Calculations on Sr3Fe4Pb4 (Immm) with PBE yield an average volume per atom of 25.7 Å^3/atom.
Calculations on ordered Ge0.625Si0.375 (P3m1) with r²SCAN yield an average volume per atom of 21.7 Å^3/atom.
Calculations on Co2PtPdSi2 (P-4m2) (+1.5% uniaxial strain along [001]) with revPBE yield a near-Fermi-level density of states (DOS, window half-width ≈ 0.2 eV) of 0.523 states/eV per atom.
With PET-OMat-S (machine-learned potential), we obtain for Ta2WRu (P4/mmm) (-1.5% uniaxial strain along [110]) an average volume per atom of 16.4 Å^3/atom.
Calculations on Pb3O2Se (I4/mmm) with MACE-MPA-0 (machine-learned potential) (remark: without LO-TO splitting) yield a top zone-centre optical mode of 264 1/cm.
With PBEsol, we obtain for AlCNi3 (Pm-3m) (+3% uniaxial strain parallel to [110]) a density of 6.808 g/cm³, a nearest-neighbor distance averaged over all atoms of 2.014 Å, a distance from carbon to the closest atom in its first coordination shell of 1.860 Å, a d_max from C to its first coordination shell of 1.879 Å and a mean lateral strain ε_lat of -1.059 %.
Calculations on Nd2TiAlO6 (P4/mmm) with MACE-MPA-0 (machine-learned potential) (remark: not the ground state; without LO-TO splitting) yield a top zone-centre optical mode of 662 1/cm.
With PBEsol, we obtain for In2GaAlSb4 (Pm) (remark: without LO-TO splitting) a top zone-centre optical mode of 304 1/cm.
Calculations on alpha-Al2O3 (R-3c) with PBE (remark: doubtful) yield a directionally averaged hole effective mass (harmonic mean) of 1.236 m_e.
Calculations on L12 PtNi3 with revPBE yield a calculated energy gap of 0.00 eV.
When BiTeCl (P63mc) is measured, the electron mass is 0.2 m_e (doped, in the basal plane, Shubnikov-de Haas oscillations). Calculations on BiTeCl (bismuth telluride chloride) (P6_3mc) (uniaxial strain ∥ [0001]: +1.5%, transverse dimensions constant) with r²SCAN+SOC yield a CBM effective mass of 0.51 m_e.
Calculations on Mg2Zn2S3Se (P3m1) with PET-OMat-S (machine-learned potential) (remark: without LO-TO splitting) yield a top zone-centre optical mode of 385 1/cm.
With PBE, we obtain for Hf3P2S3 (P-62m) (remark: doubtful: it includes the strain energy of another functional's geometry) a formation energy from the elements of -1.13 eV/atom.
Calculations on B20 iron monosilicide (+1.6% biaxial strain parallel to (001), zero out-of-plane strain) with PBEsol yield a lowest optical-branch frequency at the BZ center (negative for an imaginary mode) of 202.5 1/cm.
Calculations on Al2AsSb (R3m) (+6.75% shear strain between [1-100] and [0001]) with HSE06@PBE yield a calculated minimum direct band gap of 0.890 eV.
Calculations on Pt10Zn3Sn3 (Amm2) (-2.4% biaxial strain in the (100) plane) with SevenNet-0 (machine-learned potential) yield a strain energy of 5.510 meV per atom and a mean biaxial stress (tension positive) of -2.239 GPa.
With HSE06@PBE, we obtain for CsInSe3 (P21/c) (on the lattice of CsInTe3) a calculated minimum direct band gap of 2.422 eV.
Calculations on BiNbC2 (P6_3mc) with PBE+D3(BJ) yield a directionally averaged hole effective mass (harmonic mean) of 0.351 m_e.
With PBEsol, we obtain for zinc-blende mercuric selenide (F-43m) (+1.5% (001) biaxial strain) a strain energy of 1.401 meV per atom and a mean biaxial stress (tension positive) of 0.534 GPa.
Calculations on ordered W0.75Mo0.25Se1.25Te0.75 (P3m1) with r²SCAN+rVV10 yield a calculated minimum direct band gap of 0.177 eV.
With LDA, we obtain for BiAgO2 (P6_3/mmc) a calculated energy gap of 0.66 eV.
With SevenNet-0 (machine-learned potential), we obtain for CaPbHf2O6 (Amm2) a compression modulus of 124 GPa.
Calculations on Ge3In2O6 (I4/mmm) with r²SCAN (remark: without LO-TO splitting) yield a top zone-centre optical mode of 779 1/cm.
With GW (G0W0@PBE), we obtain for HfSSe (P2_1/m) (-1.6% uniaxial strain parallel to [001]) a calculated minimum direct band gap of 1.380 eV.
Calculations on ZrSi2O6 (C222) (+3.6% (001) biaxial strain) with rigid-ion Morse (force field) yield an average volume per atom of 18.0 Å^3/atom.
In the lab, PtO2 (P-3m1) shows a highest zone-centre phonon of 560 cm⁻¹ (α, Eg, highest of Raman-active modes only, Raman scattering). With LDA, we obtain for alpha-platinum(IV) oxide (P-3m1) (remark: without LO-TO splitting) a top zone-centre optical mode of 578 1/cm.
Calculations on GePS3 (Pc) with PBE yield a CBM effective mass of 0.67 m_e.
Calculations on MgCd2Te3 (P3m1) with PBEsol (remark: doubtful) yield an average electronic part of the relative permittivity of 7.753.
In the lab, PtMn3 (Pm-3m) shows an ordered moment of 3 μB (for Mn, 77 K, neutron powder diffraction). With LDA, we obtain for PtMn3 (Pm-3m) (remark: not the ground state) a near-Fermi-level density of states (DOS, window half-width ≈ 0.2 eV) of 1.400 states/eV per atom, a degree of spin polarisation around EF of 11.07 % and a maximum spin magnetic moment on a single atom of 0.352 μ_B.
Calculations on CuMn2AsSe4 (Cm) (+1% (001) biaxial strain) with PBEsol yield a unit cell dimension a of 14.03 Å, a b lattice parameter of 4.071 Å, a c-axis length of 6.387 Å, a density of 5.163 g/cm³, a nearest-neighbor distance averaged over all atoms of 2.408 Å and a distance from manganese to the closest atom in its first coordination shell of 2.412 Å.
Calculations on ordered CuS0.5Se0.5 (P3m1) (-2.25% (0001) biaxial strain) with PW91 yield a near-Fermi-level density of states (DOS, window half-width ≈ 0.4 eV) of 0.336 states/eV per atom, a strain energy of 9.651 meV per atom and a mean biaxial stress (tension positive) of -3.493 GPa.
With PBEsol, we obtain for Ba3In2O6 (I4/mmm) a directionally averaged hole effective mass (harmonic mean) of 0.986 m_e.